Simulation summary

## CaZn2P2 [P-3m1]
PBEsol results
remark: without LO-TO splitting
ω_max(Γ): 298 1/cm

## β-MoSi2 [P6222], biaxially strained by -1.2% in the (10-10) plane
r2SCAN results
remark: without LO-TO splitting
ω_max(Γ): 438 1/cm
lab value: unstrained MoSi2 (I4/mmm): highest zone-centre phonon = 440 cm⁻¹ (Raman scattering)

## Ga5N3As2 [R3m], under 2.5 GPa pressure
MACE-MPA-0 (machine-learned potential) results
remark: without LO-TO splitting
ω_max(Γ): 594 1/cm

## ScTi5 [P-62m], keeping the ScZr5 lattice
PBEsol results
remark: without LO-TO splitting
ω_max(Γ): 190 1/cm

## YScAg2Ge2 [P3m1]
SevenNet-l3i5 (machine-learned potential) results
remark: without LO-TO splitting
ω_max(Γ): 188 1/cm

## Na2NiZnO4 [P2/m], uniaxial strain ∥ [100]: +1.2%
r2SCAN results
remark: without LO-TO splitting
ω_max(Γ): 563 1/cm

## ordered Zr0.25Ti0.75S2 [R-3m]
GFN1-xTB (tight binding) results
remark: without LO-TO splitting
ω_max(Γ): 343 1/cm

## CaZnP [C2/m], under uniaxial strain of +3% in the [010] direction, other dimensions fixed
PET-MAD-S 1.6+D3(BJ) (machine-learned potential) results
remark: without LO-TO splitting
ω_max(Γ): 281 1/cm